Computed values

1. Fe2GaB2 [No. 141]: DFT-r2SCAN ΔHf -0.14 eV/atom
2. BiMg2Se3F [P2/c], no spin: r²SCAN+rVV10 ΔHf -1.55 eV/atom
3. In2B [No. 63]: DFT-r2SCAN ΔHf 0.24 eV/atom
4. SnO [No. 14]: r²SCAN+rVV10 ΔHf -1.40 eV/atom; vs lab value: SnO (P4/nmm): formation enthalpy -280.7 kJ/mol (298 K)
5. Y4Rh7Ge6 [No. 229]: DFT-r2SCAN ΔHf -1.00 eV/atom
6. Sc2ZrCoPd8 [P4/mmm]: DFT-r2SCAN ΔHf -0.78 eV/atom
7. Zn2HfGeO6 [No. 14]: DFT-r2SCAN ΔHf -2.32 eV/atom
8. RbAgSnBi2 [C2/m]: DFT-r2SCAN ΔHf -0.16 eV/atom
9. V3BO6 [No. 62]: r²SCAN+U ΔHf -2.58 eV/atom
10. ZrMo2O6 [No. 14]: DFT-r2SCAN ΔHf -2.63 eV/atom
11. Zn2V2O7 [No. 2]: DFT-r2SCAN ΔHf -2.20 eV/atom
12. La5Ta2O12 [No. 12]: DFT-r2SCAN ΔHf -3.56 eV/atom
13. Hg2MnF6 [P-1]: r²SCAN+U+rVV10 ΔHf -2.06 eV/atom
14. Si2Bi2Se [P-3]: r²SCAN+rVV10 ΔHf -0.09 eV/atom
15. Ta3O4N [No. 188]: DFT-r2SCAN ΔHf -2.47 eV/atom
16. PbFe4TeO9 [Pmc21]: DFT-r2SCAN ΔHf -1.50 eV/atom
17. BaCrO4 [R-3m], no spin: r²SCAN+U ΔHf -2.39 eV/atom; vs lab value: BaCrO4 (Pnma): formation enthalpy -342.2 kcal/mol (298 K)
18. GeI2 [No. 227]: DFT-r2SCAN ΔHf -0.31 eV/atom; vs lab value: GeI2 (P-3m1): formation enthalpy -77.83 kJ/mol (powder, 298 K, solution calorimetry)
19. YAl(BO3)2 [No. 148]: r²SCAN+U ΔHf -3.25 eV/atom
20. TaFe3Ru4 [No. 187]: DFT-r2SCAN ΔHf 0.06 eV/atom
21. K6BeSi8 [Pa-3]: DFT-r2SCAN ΔHf -0.06 eV/atom
22. AgTaSb2S6 [No. 4]: r²SCAN+rVV10 ΔHf -0.50 eV/atom
23. CdZn3Si4As8 [No. 81]: DFT-HSE06 ΔHf -0.24 eV/atom
24. BiO2 [No. 15]: DFT-r2SCAN ΔHf -1.10 eV/atom